DFT results

- lanthanum yttrium lutetium oxide LaYLu2O6 (P4/mmm, #123): r²SCAN harmonic mean of the directional hole effective masses 0.888 m_0
- LaCuS2 (P21/c), at 8 GPa: GGA-PBEsol harmonic mean of the directional hole effective masses 0.400 m_0
- cuprite (dicopper oxide): GGA-PBEsol harmonic mean of the directional hole effective masses 0.346 m_0, arithmetic mean of the Voigt and Reuss shear moduli 5.65 GPa, modulus of elasticity (Hill average) 16.72 GPa, elastic stiffness coefficient c11 140.1 GPa, elastic stiffness coefficient c12 125.2 GPa; vs experimental value: hole mass 0.58 m_e (cuprite), shear modulus 10.35 GPa (Cu2O type, Hill average from single-crystal elastic constants, ultrasonic pulse), Young's modulus 30.12 GPa (cuprite), C11 126.1 GPa (cuprite, 293 K), C12 108.6 GPa (cuprite, 293 K)
- Na2Si2Se5 (Cmcm, #63), -1.5% isotropic strain within the (100) plane: GGA-PBEsol harmonic mean of the directional hole effective masses 0.780 m_0, strain-induced change in total energy 1.349 meV per atom, mean biaxial stress (tension positive) -0.442 GPa
- K3B2Nb3O12 (P31m, #157), +0.8% isotropic strain within the (0001) plane: GGA-PBEsol (remark: doubtful) harmonic mean of the directional hole effective masses 1.957 m_0
- BaO (baria) (P4/nmm, #129), cell parameters taken from PbO: PBE+D3(BJ) (remark: doubtful) harmonic mean of the directional hole effective masses 1.510 m_0
- barium strontium hafnium oxide BaSrHf2O6 (P4/mmm, #123), +2% isotropic strain within the (100) plane: GLLB-SC (remark: doubtful) harmonic mean of the directional hole effective masses 1.558 m_0
- bismuth iron aluminum oxide Bi2FeAlO6 (R3, #146): BLYP (remark: doubtful) harmonic mean of the directional hole effective masses 4.203 m_0
- PbGeSTe (R3m, #160): rSCAN (remark: doubtful) harmonic mean of the directional hole effective masses 0.548 m_0
- TiSiC2 (R3m, #160), uniaxial strain ∥ [0001]: +1.6%, transverse dimensions constant: r2SCAN+D3(BJ)-ATM (remark: doubtful) harmonic mean of the directional hole effective masses 1.395 m_0
- InGaScAlO6 (Cm), +2.4% biaxial strain in the (001) plane: GGA-PBEsol (remark: doubtful) harmonic mean of the directional hole effective masses 2.584 m_0
- Nb2SnO6 (P-3m1), at 4 GPa: GLLB-SC harmonic mean of the directional hole effective masses 1.616 m_0
- TiSn2SiO8 (P3m1, #156), external pressure of 3 GPa: PBE+U harmonic mean of the directional hole effective masses 3.040 m_0
- indium gallium aluminum nitride In3GaAl2N6 (P3m1, #156), uniaxial strain ∥ [0001]: -3%, transverse dimensions constant: GGA-PBEsol harmonic mean of the directional hole effective masses 0.401 m_0, strain-induced change in total energy 11.45 meV per atom, uniaxial stress (tension positive) -9.151 GPa
- potassium cadmium chloride K3Cd2Cl7 (I4/mmm, #139), (100) biaxial strain, ε∥ = -2.25%, ε⊥ = 0: GGA-PBE (remark: doubtful) harmonic mean of the directional hole effective masses 1.753 m_0
- As2Te3, sheet: GGA-PBE harmonic mean of the directional hole effective masses 0.309 m_0